Simulation summary

Task: estimate the DFT (r2SCAN) result for rhombohedral Al3IrLa2 (space group R-3m).
Answer: shear modulus 50.7 GPa, Young's modulus 129 GPa, Poisson ratio 0.27, density 7.36 g/cm³, hydrostatic bulk modulus 94.4 GPa and universal anisotropy index 0.12

Task: estimate the DFT (r2SCAN) result for monoclinic Ga2Eu3 (space group C2/c).
Answer: shear modulus 15.9 GPa, Young's modulus 41.2 GPa, Poisson ratio 0.30, density 6.95 g/cm³, hydrostatic bulk modulus 33.3 GPa and universal anisotropy index 2.3

In experiments on Al2Eu3As4 (C2/c), the density is 5.718 g/cm³ (monoclinic, single crystal, 200 K, from X-ray cell).
Task: estimate the r2SCAN+rVV10 result for monoclinic Al2Eu3As4 (space group C2/c).
Answer: shear modulus 32.4 GPa, Young's modulus 81.0 GPa, Poisson ratio 0.25, density 5.91 g/cm³, hydrostatic bulk modulus 52.7 GPa and universal anisotropy index 0.49

Q: What does r2SCAN+rVV10 give for rhombohedral Sb4Se3 (space group R-3m)?
A: The shear modulus is 20.9 GPa, the Young's modulus is 52.5 GPa, the Poisson ratio is 0.25, the density is 6.04 g/cm³, the hydrostatic bulk modulus is 30.5 GPa and the universal anisotropy index is 2.2.

Q: What does DFT (r2SCAN) give for monoclinic AlHf2Ge (space group P2_1/m)?
A: The shear modulus is 72.6 GPa, the Young's modulus is 184 GPa, the Poisson ratio is 0.27, the density is 10.3 g/cm³, the hydrostatic bulk modulus is 132 GPa and the universal anisotropy index is 1.0.

Task: estimate the DFT (r2SCAN) result for HfNbSnC (space group P-3m1).
Answer: shear modulus 95.5 GPa, Young's modulus 239 GPa, Poisson ratio 0.25, density 10.1 g/cm³, hydrostatic bulk modulus 159 GPa and universal anisotropy index 0.09

Task: estimate the DFT (r2SCAN) result for hexagonal Au2Pd3Ba (space group P6/mmm).
Answer: shear modulus 42.0 GPa, Young's modulus 111 GPa, Poisson ratio 0.32, density 11.5 g/cm³, hydrostatic bulk modulus 103 GPa and universal anisotropy index 0.19

Task: estimate the DFT (r2SCAN) result for hexagonal ordered Ti2In0.5Al0.5C (space group P-6m2).
Answer: shear modulus 115 GPa, Young's modulus 271 GPa, Poisson ratio 0.18, density 5.14 g/cm³, hydrostatic bulk modulus 142 GPa and universal anisotropy index 0.04

In the lab, ZnV2O4 (spinel, Fd-3m) shows a density of 5.16 g/cm³ (X-ray density).
Task: estimate the r2SCAN+U result for ZnV2O4 (space group P1).
Answer: shear modulus 66.6 GPa, Young's modulus 179 GPa, Poisson ratio 0.34, density 5.13 g/cm³, hydrostatic bulk modulus 190 GPa and universal anisotropy index 0.30

Q: What does DFT (r2SCAN) give for trigonal KNaTeO3·3H2O (space group P31c)?
A: The shear modulus is 17.0 GPa, the Young's modulus is 42.6 GPa, the Poisson ratio is 0.25, the density is 2.97 g/cm³, the hydrostatic bulk modulus is 28.6 GPa and the universal anisotropy index is 0.17.

Q: What does r2SCAN+rVV10 give for K4EuP2S8 (space group Ibam)?
A: The shear modulus is 15.9 GPa, the Young's modulus is 39.7 GPa, the Poisson ratio is 0.24, the density is 2.74 g/cm³, the hydrostatic bulk modulus is 25.6 GPa and the universal anisotropy index is 0.36.

Task: estimate the DFT (r2SCAN) result for BiVSe2 (space group C2).
Answer: shear modulus 19.4 GPa, Young's modulus 52.8 GPa, Poisson ratio 0.36, density 7.03 g/cm³, hydrostatic bulk modulus 61.2 GPa and universal anisotropy index 4.9

Task: estimate the DFT (r2SCAN) result for tetragonal SnCuPd6 (space group P4/mmm).
Answer: shear modulus 38.4 GPa, Young's modulus 107 GPa, Poisson ratio 0.40, density 11.3 g/cm³, hydrostatic bulk modulus 171 GPa and universal anisotropy index 3.2

Q: What does DFT (r2SCAN) give for CaAu2S2 (space group I41/amd)?
A: The shear modulus is 15.3 GPa, the Young's modulus is 41.3 GPa, the Poisson ratio is 0.35, the density is 7.41 g/cm³, the hydrostatic bulk modulus is 42.7 GPa and the universal anisotropy index is 0.81.

Q: What does r2SCAN+U give for NiCoTeO6 (space group P42nm)?
A: The shear modulus is 100 GPa, the Young's modulus is 257 GPa, the Poisson ratio is 0.28, the density is 6.27 g/cm³, the hydrostatic bulk modulus is 193 GPa and the universal anisotropy index is 1.1.

Q: What does r2SCAN+rVV10 give for monoclinic C3H2K2O5 (space group P2_1/c)?
A: The shear modulus is 12.6 GPa, the Young's modulus is 33.2 GPa, the Poisson ratio is 0.32, the density is 2.15 g/cm³, the hydrostatic bulk modulus is 29.6 GPa and the universal anisotropy index is 0.36.

Experiment gives Au2S (cubic cuprite-type, Pn-3m) a bulk modulus of 16.4 GPa (powder, 300 K, diamond-anvil cell synchrotron XRD). Experiment gives Au2S (cubic, Pn-3m) a density of 11 g/cm³ (298 K).
Q: What does r2SCAN+rVV10 give for tetragonal gold(I) sulfide (space group P4/nmm)?
A: The shear modulus is 12.9 GPa, the Young's modulus is 34.5 GPa, the Poisson ratio is 0.34, the density is 10.5 g/cm³, the hydrostatic bulk modulus is 29.9 GPa and the universal anisotropy index is 7.7.

Q: What does r2SCAN+rVV10 give for BaCaMgAsP (space group Cmc21)?
A: The shear modulus is 29.9 GPa, the Young's modulus is 73.7 GPa, the Poisson ratio is 0.23, the density is 3.76 g/cm³, the hydrostatic bulk modulus is 43.8 GPa and the universal anisotropy index is 0.68.

Task: estimate the r2SCAN+rVV10 result for triclinic Ru2MgO8 (space group P1).
Answer: shear modulus 6.6 GPa, Young's modulus 17.3 GPa, Poisson ratio 0.31, density 3.29 g/cm³, hydrostatic bulk modulus 11.8 GPa and universal anisotropy index 16

Task: estimate the DFT (r2SCAN) result for tetragonal Mo5V4Ti (space group P4/mmm).
Answer: shear modulus 43.5 GPa, Young's modulus 122 GPa, Poisson ratio 0.41, density 8.35 g/cm³, hydrostatic bulk modulus 221 GPa and universal anisotropy index 2.4

As measured, Al2O3 (R-3c) has a Young's modulus of 370 GPa (ceramic, 99.5% dense). As measured, Al2O3 (corundum, R-3c) has a shear modulus of 162 GPa. As measured, Al2O3 (phase not stated) has a Poisson's ratio of 0.26 (typical value), a density of 3.97 g/cm³ (298 K, fiber) and a bulk modulus of 250 GPa (298 K, adiabatic).
Task: estimate the DFT (r2SCAN) result for monoclinic alumina (space group C2/m).
Answer: shear modulus 120 GPa, Young's modulus 304 GPa, Poisson ratio 0.26, density 3.68 g/cm³, hydrostatic bulk modulus 215 GPa and universal anisotropy index 0.87

Q: What does DFT (r2SCAN) give for Sr3UO2(TeO3)4 (space group C2/c)?
A: The shear modulus is 22.8 GPa, the Young's modulus is 55.7 GPa, the Poisson ratio is 0.22, the density is 5.30 g/cm³, the hydrostatic bulk modulus is 29.4 GPa and the universal anisotropy index is 0.94.

Q: What does DFT (r2SCAN) give for CaLaNi2P2 (space group P-3m1)?
A: The shear modulus is 51.4 GPa, the Young's modulus is 132 GPa, the Poisson ratio is 0.28, the density is 5.38 g/cm³, the hydrostatic bulk modulus is 98.5 GPa and the universal anisotropy index is 0.22.

Q: What does DFT (r2SCAN) give for orthorhombic Pt3Rh2Fe3 (space group Immm)?
A: The shear modulus is 84.2 GPa, the Young's modulus is 224 GPa, the Poisson ratio is 0.33, the density is 14.2 g/cm³, the hydrostatic bulk modulus is 219 GPa and the universal anisotropy index is 0.75.